Simulation summary

- NbO in Pm-3m, at 3 GPa: GGA-PBEsol VRH shear modulus G 160.7 GPa, Young's modulus E in the Hill approximation 404.3 GPa, c11 605.3 GPa, c12 115.7 GPa, c44 120.4 GPa, Poisson's ratio ν_H in the Hill approximation 0.258
- Ba3PbF8 in Pm-3m: PET-OMAD-S (machine-learned potential) VRH shear modulus G 18.72 GPa, Young's modulus E in the Hill approximation 50.76 GPa, ω_max(Γ) of the simulation cell 308.6 cm^-1, mixing energy relative to PbF2 and BaF2 in the Fm-3m structure 2.489 meV/atom, Poisson's ratio ν_H in the Hill approximation 0.356, polycrystalline P-wave velocity 3.850 km s⁻¹
- TiAgAl2 in I-4m2, #119: PET-OMat-S (machine-learned potential) VRH shear modulus G 37.67 GPa, Young's modulus E in the Hill approximation 100.5 GPa, c11 140.4 GPa, c12 88.98 GPa, c13 83.37 GPa, c33 118.7 GPa
- K2Te in Fm-3m: GGA-PBEsol VRH shear modulus G 7.01 GPa, Young's modulus E in the Hill approximation 18.07 GPa, c11 24.13 GPa, c12 9.42 GPa, c44 6.78 GPa, Poisson's ratio ν_H in the Hill approximation 0.290
- W3Mo in P4/mmm: EAM (force field) VRH shear modulus G 148.7 GPa, Young's modulus E in the Hill approximation 381.7 GPa, c11 493.4 GPa, c12 199.5 GPa, c13 192.7 GPa, c33 490.6 GPa
- rhombohedral tetraaluminium tricarbide, at 20 GPa: PET-OMAD-S (machine-learned potential) VRH shear modulus G 117.8 GPa, Young's modulus E in the Hill approximation 303.0 GPa, c11 406.1 GPa, c12 214.0 GPa, c13 102.4 GPa, c33 473.8 GPa
- YTlSe2 in R-3m, #166: PET-OMAD-S (machine-learned potential) VRH shear modulus G 23.23 GPa, Young's modulus E in the Hill approximation 58.93 GPa, c11 74.22 GPa, c12 22.73 GPa, c13 28.91 GPa, c33 71.95 GPa
- NaCl-type barium monotelluride: GGA-PBE VRH shear modulus G 16.57 GPa, Young's modulus E in the Hill approximation 41.69 GPa, c11 67.14 GPa, c12 9.50 GPa, c44 11.24 GPa
- LaNbSe4 in C2/c, #15: SevenNet-0 (machine-learned potential) VRH shear modulus G 13.38 GPa, Young's modulus E in the Hill approximation 36.65 GPa, Poisson's ratio ν_H in the Hill approximation 0.370, polycrystalline P-wave velocity 3.420 km s⁻¹, isotropic aggregate V_S 1.554 km s⁻¹, Θ_D (elastic) 173.1 K
- cubic dimagnesium germanide: GGA-PBEsol VRH shear modulus G 43.37 GPa, Young's modulus E in the Hill approximation 102.2 GPa, c11 112.4 GPa, c12 23.26 GPa, c44 42.60 GPa, Poisson's ratio ν_H in the Hill approximation 0.178 [expt.: shear modulus = 46.9 GPa (single crystal, isotropic average of measured single-crystal elastic constants), C11 = 117.9 GPa, C12 = 23 GPa (single crystal, 298 K, adiabatic), C44 = 47 GPa (single crystal, 298 K, adiabatic)]
- plumbous chloride in Fm-3m, #225: GGA-PBE VRH shear modulus G 11.14 GPa, Young's modulus E in the Hill approximation 30.40 GPa, c11 66.46 GPa, c12 22.85 GPa, c44 6.85 GPa [expt.: PbCl2 (orthorhombic, Pnma): shear modulus = 10.24 GPa (single crystal, 298 K, isotropic Hill average from single-crystal elastic constants, Brillouin scattering)]
- ZrAl in P4/mmm, #123: PET-OMAD-S (machine-learned potential) VRH shear modulus G 53.00 GPa, Young's modulus E in the Hill approximation 136.1 GPa, ω_max(Γ) of the simulation cell 298.6 cm^-1, Poisson's ratio ν_H in the Hill approximation 0.284, polycrystalline P-wave velocity 5.793 km s⁻¹, isotropic aggregate V_S 3.184 km s⁻¹